Calculated properties

Task: estimate the vdW-DF2 result for Mn₃B₄ (Immm).
Answer: formation energy -0.3 eV per atom
When Mn3B4 (Immm) is measured, the formation enthalpy is -236.4 kJ/mol (orthorhombic, 298 K).

Q: What does HSE06+D3 give for ZnSb₂O₆ (P4₂/mnm)?
A: The formation energy is -1.5 eV per atom.

Task: estimate the HSEsol result for HgSb₄S₈ (C2/c).
Answer: formation energy -0.3 eV per atom

Q: What does BEEF-vdW give for Ni2ZrAl (Fm-3m)?
A: The formation energy is -0.6 eV per atom.

Q: What does DFT-r2SCAN give for beta-UO₃ (P2₁)?
A: The formation energy is -3.2 eV per atom.
Experiment gives UO3 (P21) a formation enthalpy of -1220.3 kJ/mol (β, 298.15 K, solution calorimetry).

Task: estimate the rVV10 result for NdB6 (Pm-3m).
Answer: formation energy -0.5 eV per atom
Experimentally, it has a formation enthalpy of -327 kJ/mol, or -0.484 eV per atom (at 298 K).

Q: What does vdW-DF2 give for CaFeSi₂O₆ hedenbergite?
A: The formation energy is -2.7 eV per atom.
Experimentally, it has a formation enthalpy of -2839.9 kJ/mol, or -2.9434 eV/atom (hedenbergite, 298 K).

Task: estimate the r2SCAN, corrected for spin-orbit coupling result for CaPtO₃ (Cmcm).
Answer: formation energy -1.8 eV per atom

Task: estimate the PET-MAD (a learned potential that was trained on r2SCAN), at its own relaxed structure and not DFT's result for PbCl2-type ThS₂ (Pnma).
Answer: formation energy -2.3 eV per atom
In the lab, ThS2 (Pnma) shows a formation enthalpy of -626.3 kJ/mol (298 K).

Q: What does vdW-DF-cx give for chalcopyrite CuAlS₂?
A: The formation energy is -0.9 eV per atom.

Task: estimate the HSE06+D3 result for Rb3Sb2Br9 (P-3m1).
Answer: formation energy -1.2 eV per atom

Q: What does MS2 give for KYbSiS4 (P21)?
A: The formation energy is -1.4 eV per atom.

Q: What does revPBE+D3 give for LaCu₂ (P6/mmm)?
A: The formation energy is -0.1 eV per atom.

Task: estimate the vdW-DF3-opt2 result for rock-salt CeS.
Answer: formation energy -2.1 eV per atom
Measurements on CeS (Fm-3m) find a formation enthalpy of -456.7 kJ/mol (298 K).

Task: estimate the r2SCAN+D3 result for TiAl3-type TaPd₃.
Answer: formation energy -0.5 eV per atom
Experimentally, it has a formation enthalpy of -144.4 kJ/mol (direct synthesis calorimetry at 1473 K).

Task: estimate the HSEsol result for CuFeS₂ (I4̄2d).
Answer: formation energy -0.6 eV per atom
Measurements on it find a formation enthalpy of -194.9 kJ/mol (chalcopyrite, 298 K).